At the HSE06 level, orthorhombic ZnBa2S3 in #62 ((001)-plane biaxial strain: -0.8%) shows a lattice constant a of 11.97 Å, a lattice constant b of 4.186 Å, a lattice constant c of 12.74 Å, a density of 4.537 g/cm³, a mean distance to the nearest neighbour of 2.626 Å and a shortest distance from S to its first shell of neighbours of 2.321 Å. Experimentally, ZnBa2S3 (Pnma) has a = 12.05, b = 4.21, c = 12.65 Å (diffraction, on the paper's own axes). Experimentally, unstrained ZnBa2S3 (orthorhombic, Pnma) has a density of 4.5 g/cm³ (experimental).
At the HSE06 level, orthorhombic NiTiSi4 in #22 shows a lowest optical phonon at the zone centre (negative if imaginary) of -44.10 cm⁻¹.
At the PBEsol level, cubic AgPd2Mg in #225 shows a volume of 15.5 Å³/atom.
According to LDA, CuVAl in I4mm has a density of states within about 0.2 eV of the Fermi level of 0.546 states/eV per atom and a mean Fermi velocity of 3.279 10⁵ m/s.
According to MACE-MPA-0 (machine-learned potential), hexagonal Ni7Hf in #187 has an elastic constant C44 of 55.58 GPa, a Poisson's ratio (Hill average) of 0.343, a longitudinal speed of sound in a polycrystal of 5.088 km/s, a transverse speed of sound in a polycrystal of 2.490 km/s and an elastic Debye temperature of 364.4 K.
According to EAM (force field), tetragonal Pt2Co3Fe3 in #99 (remark: doubtful: it relaxed to a cell whose proportions differ from the given one's by over 8%) has an elastic constant C44 of 109.9 GPa, a Poisson's ratio (Hill average) of 0.371, a longitudinal speed of sound in a polycrystal of 4.714 km/s, a transverse speed of sound in a polycrystal of 2.132 km/s and an elastic Debye temperature of 313.7 K.
According to PBEsol, Heusler AlCo2Nb has a volume of 12.8 Å³/atom.
According to r2SCAN, trigonal TiSi2C3 in #156 (at p = 6 GPa) has a volume of 10.9 Å³/atom.